{"formula": "rhombohedral FeNi", "sg": "R-3m, #166", "xc": "GGA-PBEsol", "net magnetization [μB per atom]": 1.55, "experimental value": "Fe0.5Ni0.5 (alloy, Fm-3m): saturation moment per atom 1.56 μB (single crystal, 300 K, disordered, volume magnetization)"}
{"formula": "rhombohedral Cs2KVF6", "sg": "R-3m, #166", "xc": "PBE+U", "net magnetization [μB per atom]": 0.20}
{"formula": "orthorhombic Y2Cr2Al2O9", "sg": "Pbam, #55", "xc": "r²SCAN", "net magnetization [μB per atom]": 0.00}
{"formula": "Co5AgNi4", "sg": "P3m1", "xc": "r2SCAN+rVV10", "net magnetization [μB per atom]": 1.20}
{"formula": "Co2SiGe", "sg": "P4/mmm", "case": "+1% uniaxial strain along [110]", "xc": "LDA", "net magnetization [μB per atom]": 0.20}
{"formula": "rhombohedral GdY", "sg": "R-3m, #166", "xc": "WC", "remark": "not the ground state", "net magnetization [μB per atom]": 3.64}
{"formula": "tetragonal MnCoPd3Ni3", "sg": "P-4m2, #115", "case": "(100)-plane biaxial strain: -1.5%", "xc": "GGA-PBEsol", "net magnetization [μB per atom]": 1.05}
{"formula": "tetragonal Na2Mn4Zn2O7", "sg": "P42/mnm, #136", "xc": "r²SCAN", "net magnetization [μB per atom]": 0.00}
{"formula": "trigonal TiMoS3Te", "sg": "P3m1, #156", "xc": "LDA", "net magnetization [μB per atom]": 0.00}
{"formula": "cubic Fe", "sg": "Im-3m, #229", "xc": "WC", "net magnetization [μB per atom]": 2.07, "experimental value": "saturation moment per atom 2.2 μB (bcc, 0 K)"}
{"formula": "tetragonal La2RuAlO6", "sg": "P4/mmm, #123", "case": "pressure: 7.5 GPa", "xc": "GGA-PBE", "remark": "doubtful", "net magnetization [μB per atom]": 0.00}
{"formula": "Dy2Hf2O7", "sg": "Fd-3m", "xc": "GGA-PBEsol", "net magnetization [μB per atom]": 0.91}
{"formula": "cubic MnPtGa", "sg": "F-43m, #216", "xc": "r²SCAN", "remark": "not the ground state", "net magnetization [μB per atom]": 1.36, "experimental value": "saturation moment per atom 1.06 μB (C1_b half-Heusler)"}
{"formula": "hexagonal W2MoReS8", "sg": "P-6m2, #187", "xc": "r²SCAN", "net magnetization [μB per atom]": 0.07}
{"formula": "trigonal EuMg2Bi2", "sg": "P-3m1, #164", "case": "(0001)-plane biaxial strain: +1.6%", "xc": "LDA", "net magnetization [μB per atom]": 1.40, "experimental value": "unstrained EuMg2Bi2 (trigonal CaAl2Si2-type, P-3m1): saturation moment per atom 1.36 μB (single crystal, 2 K, SQUID magnetometry)"}
{"formula": "monoclinic FeGeO3", "sg": "C2/c, #15", "case": "(001)-plane biaxial strain: -1.5%", "xc": "HSE03", "net magnetization [μB per atom]": 0.80}
{"formula": "Fe3PdNi2", "sg": "C2/m", "case": "+1% biaxial strain in the (001) plane", "xc": "GGA-PBEsol", "net magnetization [μB per atom]": 1.59}
{"formula": "rhombohedral CdCoC2O6", "sg": "R-3, #148", "xc": "PBE+U", "net magnetization [μB per atom]": 0.30}
{"formula": "tetragonal Li3Cr2Zn3", "sg": "P4mm, #99", "xc": "GGA-PBEsol", "net magnetization [μB per atom]": 0.95}
{"formula": "cubic TiF3", "xc": "SCAN", "net magnetization [μB per atom]": 0.25}
{"formula": "tetragonal HfTi2VO8", "sg": "P-4m2, #115", "case": "(001)-plane biaxial strain: +3.6%", "xc": "GGA-PBEsol", "net magnetization [μB per atom]": 0.08}
{"formula": "trigonal HfVPtTe6", "sg": "P3m1, #156", "case": "(0001)-plane biaxial strain: -0.75%", "xc": "PBE+D3(BJ)", "net magnetization [μB per atom]": 0.16}
{"formula": "tetragonal Pb2BiVO6", "sg": "P4/mmm, #123", "xc": "rev-vdW-DF2", "remark": "not the ground state", "net magnetization [μB per atom]": 0.10}
{"formula": "trigonal SrAgVF6", "sg": "P-31c, #163", "xc": "r²SCAN", "net magnetization [μB per atom]": 0.22}
{"formula": "tetragonal Fe12Pt3Pd", "sg": "I4/mmm, #139", "xc": "r²SCAN", "net magnetization [μB per atom]": 2.27}
{"formula": "Heusler MnCo2Si", "sg": "Fm-3m", "case": "on the lattice of MnCo2Ge", "xc": "GGA-PBEsol", "net magnetization [μB per atom]": 1.25, "experimental value": "unstrained MnCo2Si (full-Heusler, Fm-3m): saturation moment per atom 1.27 μB (bulk)"}
{"formula": "monoclinic CaNiSi2O6", "sg": "C2/c, #15", "case": "+2% [001] uniaxial strain, lateral dimensions fixed", "xc": "r²SCAN", "net magnetization [μB per atom]": 0.20}
{"formula": "tetragonal Mn3Ru3Sn2", "sg": "P4mm, #99", "xc": "GGA-PBE", "net magnetization [μB per atom]": 1.05}
{"formula": "monoclinic Ni2Cl3Br", "sg": "C2/m, #12", "xc": "r²SCAN", "net magnetization [μB per atom]": 0.67}
{"formula": "triclinic La4FeZnO8", "sg": "P1, #1", "xc": "r²SCAN", "net magnetization [μB per atom]": 0.29}
{"formula": "rhombohedral PtCo3SnS2", "sg": "R-3m, #166", "case": "under uniaxial strain of -0.8% in the [0001] direction", "xc": "GGA-PBEsol", "net magnetization [μB per atom]": 0.38}
{"formula": "Ca2Cu2VO5", "sg": "Cmmm", "xc": "PBE+U", "net magnetization [μB per atom]": 0.00}